Simulation summary

Formula  Symmetry  System  Method  Result  lab value
Ba2CoO3  Immm  -  HSE  calculated bandgap 2.25 eV  -
Cs3Bi7Se12  Cm  -  r2SCAN+rVV10  mass per unit volume 6.43 g cm⁻³; energy relative to competing phases 3 meV/atom; atomisation energy per atom 3.12 eV/atom  -
TlBrCl  Fmm2  -  HSEsol, of the electrons alone, at long wavelengths  double refraction 0.133; optical index n 1.865  -
In5SnAs3Te  P1  -  r2SCAN+rVV10  modulus of rigidity 23 GPa; Young's modulus of elasticity 60 GPa  -
Li3Al2  R-3m  -  optB86b-vdW  mass per unit volume 1.55 g cm⁻³; energy relative to competing phases -8 meV/atom; Fermi-level density of states 0.20 per eV per atom  -
Y2CTe  R-3m  temperature: 300  Boltzmann equation in r2SCAN  mean phonon Γ/ω (r2SCAN, 300 K) 2.4 %  -
SrCaSi  P-62m  -  HSE  calculated bandgap 0.24 eV  -
DyCo2Ge2  I4/mmm  -  r²SCAN  volume per atom 15.7 Å³/atom  -
La3HgO2  Immm  -  r²SCAN  mass per unit volume 7.70 g cm⁻³; energy relative to competing phases 9 meV/atom; atomisation energy per atom 5.23 eV/atom; Fermi-level density of states 0.56 per eV per atom  -
Ti3CrAl2  P-3m1  no spin  r²SCAN  volume per atom 15.2 Å³/atom  -
barium zincate  P3_121  temperature: 300, carriers: electrons, doping: 19  r²SCAN  electron drift mobility along the second-best axis at room temperature from AMSET 46 cm²/(V s); POP share of the total electron scattering rate at room temperature (pure crystal) 92 %; polar optical phonon scattering rate of electrons in the pure crystal at room temperature 82.3 per ps; electron drift mobility μ computed using AMSET at a carrier density of 10¹⁹ cm⁻³ and 300 K 70 cm²/(V s); n-type electrical conductivity from AMSET at a carrier density of 10¹⁹ cm⁻³ and T = 300 K 113 S/cm; maximum n-type power factor along the best axis at room temperature (AMSET) 3.9 μW/(cm K²)  -
gadolinium fluorosulfide  P4/nmm  -  r²SCAN  total magnetic moment per atom 0.00 Bohr magnetons per atom  -
Rb2SnO2  P-1  -  HSE  calculated bandgap 2.26 eV  -
Tl2SnSb2S6  P-3  -  HSE06 with spin-orbit coupling where it matters, at 300 K  HSE06 density-of-states hole mass m_dh 6.14 m_0; electron density-of-states effective mass (HSE06) 0.39 m_0  -
SbSe2  C2/m  -  HSE  calculated bandgap 1.32 eV  -
takedaite (calcium orthoborate)  -  -  r2SCAN, of the electrons alone, at long wavelengths  optical index n 1.736; double refraction 0.114  -
NaCd4P3  R-3m  -  phonons at Γ and the response to a field (r2SCAN+rVV10)  static dielectric constant used in AMSET 33.7; ħω_po 20 meV  -
BaSn3  P63/mmc  -  r²SCAN  modulus of rigidity 16 GPa; Young's modulus of elasticity 41 GPa  -
Li6ZnGe2  C2/m  -  Meep, on r2SCAN  wire-grid polarizer extinction ratio at 248 nm 20.8 dB; wire-grid polarizer transmittance at 248 nm 47 %  -
Cu2ZnGeSe2S2  Pmn2_1  -  HSE06+D3  calculated smallest direct band-gap energy E_g,dir 1.67 eV; mass per unit volume 5.16 g cm⁻³; energy relative to competing phases -1 meV/atom  Cu2ZnGeSe2S2 (alloy, I-4): band gap 1.69 eV (film, external quantum efficiency edge)
Ce2ThS3  P-3m1  -  r²SCAN  mass per unit volume 7.02 g cm⁻³; energy relative to competing phases 7 meV/atom; atomisation energy per atom 6.03 eV/atom; Fermi-level density of states 0.69 per eV per atom  -
ScNi2In2  P-3m1  -  r2SCAN+rVV10, with independent particles  thin-film extinction coefficient (k) at λ = 193 nm 2.11; Re(ñ) of the film at 193 nm 0.96  -
Cu3Au-type PaIr3(110) slab  -  -  r²SCAN  surface energy per unit area 2.56 J m-2  -
Y2MgTe4  Fd-3m  -  r2SCAN+rVV10  mass per unit volume 4.86 g cm⁻³; energy relative to competing phases 12 meV/atom; atomisation energy per atom 4.42 eV/atom  -